DFT results

compound & symmetry & system & method & remark & result & expt. \\
\hline
3R-molybdenum diselenide & - & -0.75% uniaxial strain along [11-20] & r2SCAN+D3(BJ) & without LO-TO splitting & highest Γ-point phonon frequency 355 1/cm & MoSe2 (2H, P63/mmc): highest zone-centre phonon = 353 cm⁻¹ (few layers, film, 2 layers, 300 K, confocal Raman) \\
K$_{2}$NaAs & F$\bar{4}$3m & - & PBEsol on HSE06 bands + SOC & - & electron mobility averaged over all directions at 300 K 265.2 cm²/Vs & - \\
Ni$_{2}$AuCu$_{3}$ & P4/mmm & - & SCAN & doubtful: the average over energy may be far from the value at the Fermi level itself, and can even change the other way & DOS within ~0.2 eV of E$_{F}$ 0.696 states/eV per atom & - \\
Y$_{2}$ZnGa$_{3}$Al$_{4}$ & P$\bar{4}$m2 & - & HSE06 & - & calculated energy gap 0.00 eV & - \\
Cu$_{5}$Al & P$\bar{6}$2m & - & rev-vdW-DF2 & - & DOS within ~0.2 eV of E$_{F}$ 0.289 states/eV per atom & - \\
ilmenite cadmium metastannate & - & -1.5% uniaxial strain along [11-20] & MACE-MPA-0 (machine-learned potential) & - & volume per atom 13.5 Å³/atom & - \\
ScIn$_{4}$N$_{5}$ & I4/m & - & PBEsol & - & calculated E$_{g}$^dir 1.281 eV & - \\
MgHgS$_{2}$ & Cm & - & PET-OMAD-S (machine-learned potential) & without LO-TO splitting & highest Γ-point phonon frequency 340 1/cm & - \\
La$_{2}$AlSbTe$_{6}$ & Cm & - & r2SCAN+D3(BJ)-ATM & - & conduction-band effective mass 0.28 m0 & - \\
InGa$_{3}$PSb$_{2}$As & Pmm2 & - & r2SCAN+D3(BJ) & - & heat of formation -0.26 eV per atom & - \\
BaSrHf3Se8 & #8 & lattice parameters set to BaSrHf3S8 values & r2SCAN & - & calculated E$_{g}$^dir 1.415 eV & - \\
Li$_{2}$MgZnAs$_{2}$ & P$\bar{4}$m2 & - & PBEsol & - & θ$_{D}$ from elastic constants 306.5 K & - \\
Sc4GeO8 & C2/m & - & r2SCAN & doubtful & m$_{h}$* (harmonic average over directions) 6.701 m0 & - \\
Cd2Mg2S3Se & Pmm2 & - & WC & - & heat of formation -1.06 eV per atom & - \\
LaFClI & R3m & - & LDA & doubtful: it includes the strain energy of another functional's geometry & heat of formation -3.00 eV per atom & - \\
In$_{2}$Ga$_{2}$AsP$_{3}$ & R3m & - & PET-OMat-S (machine-learned potential) & - & heat of formation -0.17 eV per atom & - \\
CdBe$_{2}$S$_{2}$Se & Imm2 & -0.8% uniaxial strain along [100] & WC & - & calculated E$_{g}$^dir 1.553 eV & - \\
orthorhombic zinc monoarsenide & - & -2.4% uniaxial strain along [010], other dimensions held & HSE06 & - & calculated energy gap 0.95 eV & unstrained ZnAs (Pbca): band gap = 0.9 eV (diffuse reflectance) \\
MgSnSe3 & R-3 & - & PBEsol+SOC & doubtful: the gap is so narrow that the bands may be crossed or inverted & calculated energy gap 0.14 eV & - \\
Zn2SnPbSb4 & I-4 & - & HSE06 & - & heat of formation -0.07 eV per atom & - \\
Ba$_{2}$HfS$_{2}$Se$_{2}$ & I4/mmm & +2.4% biaxial strain in the (001) plane & rVV10+SOC & - & volume per atom 30.3 Å³/atom & - \\
Pt$_{3}$Rh & P$\bar{6}$m2 & on the lattice of Pt3Au & PBEsol+SOC & - & DOS within ~0.2 eV of E$_{F}$ 1.815 states/eV per atom; largest atomic spin magnetic moment 0.252 Bohr magnetons; largest single-atom μ$_{orb}$ (magnitude) 0.015 Bohr magnetons & - \\
LuAlTa$_{2}$O$_{8}$ & Cmmm & - & PBEsol & - & lowest optical phonon frequency at Γ (imaginary shown as negative) 26.10 1/cm; mean high-frequency relative permittivity 4.893; isotropically averaged refractive index n(λ → ∞) 2.212 & - \\
Sr$_{2}$SnBi$_{2}$ & Cmc2$_{1}$ & - & r2SCAN+SOC & - & volume per atom 36.5 Å³/atom & - \\